Within B3LYP, calcite-type MnCO3 is found to have a bulk modulus B of 103 GPa. In experiments on MnCO3 (R-3c), the bulk modulus is 107 GPa (calcite structure, powder, 300 K, high-pressure energy-dispersive XRD).
Within DFT-PBE, hcp Tb in No. 194 is found to have a bulk modulus B of 38 GPa. In experiments on it, the bulk modulus is 38.7 GPa (α, close-packed hexagonal, 300 K).